Computed values

AgCu in Pm-3m by RPA@r2SCAN => ΔEf 0.10 eV/atom
Ti3TaAl4 in C2 by r2SCAN => unit-cell edge length a 9.422 Å, lattice constant b 5.051 Å, lattice parameter c 5.687 Å, theoretical density 5.519 g/cm³, average nearest-neighbour interatomic distance 2.703 Å, conventional unit cell angle β 105.9 degrees
MnCo in P-6m2 by PBEsol (remark: without LO-TO splitting) => maximum zone-center phonon frequency (no LO-TO splitting) 323 cm^-1
Co2CrTe4 in P-42m by rVV10 (remark: not the ground state) => ΔEf 0.05 eV/atom
Mg3Y3PdSi2 in P-62m by HSE06 (remark: doubtful: it includes the strain energy of another functional's geometry) => ΔEf -0.79 eV/atom
In2GaN3 in P-3m1, pressure: 20 GPa by r2SCAN => unit-cell edge length a 3.108 Å, lattice parameter c 7.648 Å, theoretical density 8.861 g/cm³, average nearest-neighbour interatomic distance 2.178 Å, smallest first-neighbour distance of indium 2.237 Å, longest In–X distance (X = first-shell neighbor) 2.252 Å
SrRhGa in P4/nmm by LDA => lowest optical phonon frequency at Γ (imaginary shown as negative) 97.74 cm^-1
PdTe in R3m by r2SCAN => volume 22.7 Å^3/atom [observed: PdTe (P63/mmc): volume = 21.17 Å³/atom (diffraction)]
BaSrCdF6 in Imm2 by PBEsol => total (electronic + ionic) dielectric constant 9.7
Ga3Al2P2N3 in R3m by PBEsol => N(E) within ~0.2 eV of EF 0.087 states/eV per atom, polycrystalline shear modulus in the Voigt-Reuss-Hill approximation 60.21 GPa, VRH Young's modulus 155.5 GPa, elastic tensor component C11 205.5 GPa, elastic tensor component C12 78.48 GPa, elastic tensor component C13 70.25 GPa
Rb3KS2 in P-4m2 by PET-MAD-S 1.6 (machine-learned potential) => ΔEf -1.25 eV/atom
Sc2CuAuC in P4/mmm, pressure: 4 GPa by PET-OMat-S (machine-learned potential) => lowest optical phonon frequency at Γ (imaginary shown as negative) 59.31 cm^-1
LuSc3S4F4 in I4mm by r2SCAN => unit-cell edge length a 5.063 Å, lattice parameter c 13.26 Å, theoretical density 5.024 g/cm³, average nearest-neighbour interatomic distance 2.447 Å, smallest first-neighbour distance of scandium 2.329 Å, longest Sc–X distance (X = first-shell neighbor) 2.330 Å
SrAgAsO4 in Cmcm by HSE06+BSE => binding energy of the first direct exciton 0.771 eV, index of refraction n at a wavelength of 589 nm accounting for electron-hole attraction 1.916
NaTlS in P3m1 by N12 => lowest optical phonon frequency at Γ (imaginary shown as negative) 93.56 cm^-1, mean clamped-ion dielectric constant 6.071, n∞ (orientational average) 2.464, refractive index difference ne − no -0.159
Ba2SrLa3Ca6 in I4mm, -1.5% biaxial strain in the (110) plane by HISS => calculated electronic band gap 0.00 eV
Be2CdHgS4 in I-4 by PBEsol => ΔEf -0.72 eV/atom
Pt3Cu2Ge in Cmmm by HSE06 => N(E) within ~0.2 eV of EF 0.243 states/eV per atom, polycrystalline shear modulus in the Voigt-Reuss-Hill approximation 62.22 GPa, VRH Young's modulus 169.2 GPa, ν_VRH 0.359, longitudinal sound velocity vl (polycrystalline) 4.264 km/s, transverse acoustic velocity vT in polycrystalline form 1.998 km/s
L12 FeCu3 in Pm-3m by rVV10 (remark: not the ground state) => N(E) within ~0.2 eV of EF 1.474 states/eV per atom, average Fermi velocity 1.677 10⁵ m/s, near-EF spin polarization -84.46 %, polycrystalline shear modulus in the Voigt-Reuss-Hill approximation 23.32 GPa, VRH Young's modulus 66.27 GPa, elastic tensor component C11 160.5 GPa
In2GaP3 in P3m1, under biaxial strain of -1.5% in the (0001) plane by QSGW => calculated direct band gap 1.790 eV
Pt2B in P63/mmc, +3.38% shear strain between [0001] and [11-20] by LDA => N(E) within ~0.2 eV of EF 0.575 states/eV per atom, energy difference ΔE with respect to the unstrained lattice -0.099 meV/atom, shear stress -0.076 GPa
Rb2SiH6 in Fm-3m by PBEsol => lowest optical phonon frequency at Γ (imaginary shown as negative) 87.59 cm^-1, mean clamped-ion dielectric constant 3.111, n∞ (orientational average) 1.764, refractive index difference ne − no 0.000
CsK2InCl6 in R3 by B3PW91 => volume 36.0 Å^3/atom
Ca5B3O9F in Cm, pressure: 4 GPa by r2SCAN => calculated direct band gap 5.118 eV
ScBN2 in R3m by PBEsol (remark: doubtful) => electron effective mass 1.48 m0
Ga6P5As in Pmm2 by LDA => ΔEf -0.41 eV/atom
CaMgPd2Al2 in P-3m1 by HSE06 (remark: doubtful: it includes the strain energy of another functional's geometry) => ΔEf -0.75 eV/atom
HfAuAl in F-43m by PBEsol (remark: without LO-TO splitting) => maximum zone-center phonon frequency (no LO-TO splitting) 259 cm^-1
RbRhSe2 in R-3m by r2SCAN (remark: without LO-TO splitting) => maximum zone-center phonon frequency (no LO-TO splitting) 230 cm^-1
Ca2MgY in P4mm by PBEsol => incompressibility 25 GPa
chalcopyrite CdGeP2 in I-42d, -1% biaxial strain in the (110) plane by r2SCAN (remark: without LO-TO splitting) => maximum zone-center phonon frequency (no LO-TO splitting) 390 cm^-1
TiMo3 in Immm by PBEsol => N(E) within ~0.4 eV of EF 0.685 states/eV per atom